cubic lead hafnate (#221) by PBEsol+U => atomic volume 14 Å3/atom; vs expt.: PbHfO3 (Pbam): volume 14.10 Å³/atom (100 K, diffraction)
cubic zirconia (#225) by GW (G0W0 from PBE) => calculated VBM–CBM gap 4.7 eV; vs expt.: band gap 5.8 eV (cubic fluorite, indirect)
beta-Bi2Pd by PBE+D3(BJ) => density of electronic states g(E) within roughly 0.2 eV on either side of the Fermi level 0.417 states/eV per atom, Fermi-surface average of v_F 8.800 10⁵ m/s
monoclinic Ag2AuCu2In7 (#3), ε_biax = -3% in the (001) plane, all other strains zero by GGA-PBEsol (remark: doubtful) => strain energy 23.97 meV/atom
CoPdGe (P4/nmm) by PET-OMat-S (machine-learned potential) => compression modulus 157 GPa
hexagonal AgAu2Sb (#187) by WC (remark: doubtful: it includes the strain energy of another functional's geometry) => E_form 0.1 eV/atom
rhombohedral AlInO3 (#167), in the unit cell of ScInO3 by r²SCAN => harmonic mean of the directional hole effective masses 0.652 m₀
tetragonal Ge4LaLiZn4 (#99), +3% [110] uniaxial strain by PET-OMAD-S (machine-learned potential) => atomic volume 19 Å3/atom
VGeSi (I4mm) by SevenNet-0 (machine-learned potential) => elastic stiffness coefficient c44 67.77 GPa
monoclinic ordered PdNiGe0.5Si1.5 (#6), +1.5% (010) biaxial strain by r²SCAN => density of electronic states g(E) within roughly 0.2 eV on either side of the Fermi level 0.278 states/eV per atom, strain energy 3.077 meV/atom, average in-plane stress (σ_xx + σ_yy)/2 (tensile > 0) 1.618 GPa
monoclinic ordered YSc0.5Al0.5N2 (#10) by r²SCAN (remark: without LO-TO splitting) => ω_max(Γ) 656 cm^-1
rhombohedral ordered K1.5Li1.5P0.5As0.5 (#160) by GGA-PBEsol (remark: without LO-TO splitting) => ω_max(Γ) 539 cm^-1
tetragonal GaNaSe2 (#122) by GGA-PBE => effective mass of electrons 0.21 m₀
monoclinic NNbTa (#8), +0.8% (001) biaxial strain by LDA => density of electronic states g(E) within roughly 0.2 eV on either side of the Fermi level 0.383 states/eV per atom
orthorhombic Fe5Pt (#65) by GGA-PBE => atomic volume 13 Å3/atom
O3-NaO2Sc (#166) by GW (G0W0 from PBE) => calculated minimum direct band gap 6.920 eV